DFT results

PET-MAD-S 1.6 (machine-learned potential) gives AlCu in P-6m2 (+2% uniaxial strain along [1-100], other dimensions held) a strain energy of 2.574 meV/atom and a uniaxial stress (tension positive) of 3.090 GPa. PBE predicts that W3MoO12 in P4mm (at 16 GPa) (remark: doubtful) has a conduction-band effective mass of 0.22 m_e. PBEsol gives PbSiH₈ in Amm2 an average volume per atom of 9.2 Å^3/atom. PBE gives CuZn5O6 in Cm a formation energy from the elements of -1.24 eV/atom. r2SCAN gives AlN in F-43m (+1.5% uniaxial strain along [111], other dimensions held) a theoretical E_g^dir of 4.705 eV. Experiment gives AlN (F-43m) a smallest direct gap of 5.93 eV (film, spectroscopic ellipsometry). HSEsol gives SnS2 in Fd-3m (+2% uniaxial strain along [110], other dimensions held) a theoretical energy band gap of 1.91 eV. As measured, SnS2 (P-3m1) has a band gap of 2.21 eV (single crystal, grown by chemical vapor transport). PBE+D3(BJ) gives Ag4AsF in R-3m (at 2.5 GPa) a DOS near E_F (about ±0.2 eV) of 0.177 states/eV per atom. rev-vdW-DF2 gives SnGeSTe in R3m (-3.6% biaxial strain in the (0001) plane) a strain energy of 17.68 meV/atom and a mean biaxial stress (tension positive) of -2.864 GPa.